Simulation summary

formula & space group & system & theory & result & expt. \\
\hline
yttrium gallium aluminum nitride (Y$_{2}$GaAl$_{3}$N$_{6}$) & P3m1 & at the lattice parameters of Sc$_{2}$GaAl$_{3}$N$_{6}$ & HSE03 & calculated energy gap 1.0 eV & - \\
akimotoite (MgSiO$_{3}$) & - & under uniaxial strain of -2% in the [0001] direction & r2SCAN+rVV10 & average volume per atom 9 A^3/atom & unstrained MgSiO3 (R-3): volume = 8.75 Å³/atom (diffraction) \\
In$_{2}$Ga$_{2}$P$_{3}$As & R3m & +3% (0001) biaxial strain & RPBE & strain energy 16.61 meV/atom; direction-averaged in-plane stress σ$_{ip}$ (positive for tension) 3.310 GPa & - \\
Fe-Co-Pd compound Fe$_{2}$CoPd & Amm2 & - & DFT (LDA) & calculated energy gap 0.0 eV & - \\